Within a relaxation time of 10 fs in r2SCAN, Au2 Br1 Cl1 (P4₂cm) (temperature: 300, doping: 19) is found to have a peak thermoelectric power factor (PF) for electrons at 300 K with a constant relaxation time of 10 fs of 4.2 μW/(cm K²) and a p-type PF_max (300 K, τ = 10 fs) of 29.3 μW/(cm K²).
Within PBEsol, on the structure from r2SCAN+rVV10, of the electrons alone, at long wavelengths, Br3 Cl2 Li3 O4 (C2) is found to have a n (PBEsol) of 1.790 and a Δn (PBEsol) of 0.523.
Al2 Be3 F14 Na2 (P1̄) was studied in r2SCAN+rVV10, where its ρ equals 2.36 g cm⁻³, its energy above the lowest-energy combination of other phases equals 21 meV/atom and its cohesive energy equals 5.18 eV/atom.
lanthanum tantalum oxynitride (LaTaON₂) (C2) was studied in r2SCAN meta-GGA, where its heat of formation equals -2.23 eV/atom.
Cl3 Na4 P1 Zn1 (P6₃/mmc) was studied in the Wannier-Mott model (on r2SCAN's masses and permittivity) (remark: by the Wannier-Mott model), where its theoretical excitonic binding energy entering the optical bandgap equals 0.13 eV.
Bi1 Pd1 (P6₃/mmc) was studied in r2SCAN meta-GGA, where its heat of formation equals -0.30 eV/atom.
Within r2SCAN meta-GGA, AlZr4N5 (P3m1) is found to have a mean atomic volume of 11.9 Å³ per atom.
B3 N6 Na1 Sr4 (Im3̄m) was studied in r2SCAN meta-GGA, where its mean atomic volume equals 15.3 Å³ per atom. When it is measured, the volume is 15.48 Å³/atom (diffraction).
Within r2SCAN meta-GGA, Bi3 Cs1 Te1 Zr3 (R3̄m) is found to have a heat of formation of -0.60 eV/atom.
Within r2SCAN+rVV10, Ba3 Pt4 Sb2 (P6̄2m) is found to have a heat of formation of -0.90 eV/atom.
Within DFT (PBE), Fe3Ru4Ge (Im-3m) is found to have a net magnetic moment μ of 0.00 Bohr magnetons per atom.
Cl1 Li3 N1 Ni1 (Pmmm) was studied in r2SCAN meta-GGA, where its mean atomic volume equals 14.1 Å³ per atom.
Cd1 Ge2 Tm2 (P4/mbm) was studied in r2SCAN meta-GGA, where its heat of formation equals -0.78 eV/atom.
Within HSE06 hybrid DFT, barium antimonate (BaSb₂O₆) (P3̄1m) is found to have a theoretical electronic band gap of 4.83 eV.
Within r2SCAN+rVV10, H6 Ir1 Li2 Tl1 (P3̄1m) is found to have a mean atomic volume of 13.2 Å³ per atom.
Within r2SCAN+rVV10, Ba2 H4 Rh1 (I4/mmm) is found to have a heat of formation of -0.56 eV/atom.
Ba1 Te2 Tl2 (P3̄m1) was studied in HSE06 hybrid DFT, where its theoretical electronic band gap equals 1.91 eV.
B8 Th1 U3 (P6/mmm) was studied in PBEsol, quasi-harmonic to first order, where its mean linear thermal expansivity at 300 K calculated with the PBEsol functional equals 5.6 10⁻⁶/K, its linear thermal expansivity α averaged from 300 K to 1000 K using the PBEsol functional equals 7.6 10⁻⁶/K, its thermodynamic Gruneisen parameter γth from PBEsol at T = 300 K equals 1.26 and its (∂P/∂T)_V at 300 K from PBEsol equals 3.27 MPa/K.
K2 Pb7 (P3̄m1) was studied in r2SCAN meta-GGA, where its net magnetic moment μ equals 0.00 Bohr magnetons per atom.
Tl2MgSiSe4 (Cm) was studied in r2SCAN+rVV10, where its heat of formation equals -0.75 eV/atom.
B1 F6 H1 Rb2 (R3m) was studied in r2SCAN+rVV10, where its theoretical electronic band gap equals 6.82 eV.
Within r2SCAN meta-GGA, As1 B3 S3 Se3 (Pa3̄) is found to have a heat of formation of -0.35 eV/atom.
B4 Ca1 Co4 Y1 (P4/mmm) was studied in r2SCAN meta-GGA, where its integrated solar absorptance A_sol of an optically flat surface equals 51 %, its −ε1/ε2 at 633 nm equals 0.00, its R at 633 nm equals 43 %, its polarization-dependent reflectance difference (633 nm) equals 16 points and its second-largest principal plasma energy ħω_p as a fraction of the largest equals 1.
Within r2SCAN meta-GGA, Ba6 Cd1 Nb2 O18 Sn3 (I4mm) (remark: or more) is found to have a mh* along the heaviest direction of 50 mₑ.
Within r2SCAN+rVV10, Al1 C2 Li2 Lu1 (P3m1) is found to have a net magnetic moment μ of 0.00 Bohr magnetons per atom.
Within r2SCAN+rVV10, Ca1 Mg1 Sn2 Sr2 (P4̄m2) is found to have a ρ of 4.05 g cm⁻³, an energy above the lowest-energy combination of other phases of 29 meV/atom and a cohesive energy of 3.20 eV/atom.
In1 Pd3 (P4/mmm) was studied in r2SCAN meta-GGA, where its electron-phonon resistivity at 300 K equals 11.1 μΩ cm.
Se7 Y5 (C2/m) was studied in r2SCAN meta-GGA, where its heat of formation equals -2.17 eV/atom.
Within r2SCAN+rVV10 with independent particles and HSE06's gap, where absorption reaches 1 per μm, Mo3 S4 Se2 (P6̄2m) (remark: 0.34 eV above the gap) is found to have an absorption onset (α = 1 μm⁻¹) of 2.13 eV.
Ni1 Sc1 (Pm3̄m) (wavelength: 555, thickness: 10) was studied in PBEsol, for the best-conducting or the mean polarisation (remark: above a zero of ε1 at 1.94 eV that is too damped to count), where its lowest plasmon energy ħω_p (highest-conductivity or averaged polarization) equals 12.91 eV.
SrUO4 (R-3m) was studied in r2SCAN meta-GGA (remark: without LO-TO splitting), where its highest phonon wavenumber at q = 0 (without LO–TO splitting) equals 688 cm-1.
C3 Ce2 V2 (C2/m) was studied in r2SCAN meta-GGA, where its ρ equals 6.95 g cm⁻³, its energy above the lowest-energy combination of other phases equals 20 meV/atom, its cohesive energy equals 6.19 eV/atom and its D(EF) equals 1.00 per eV per atom.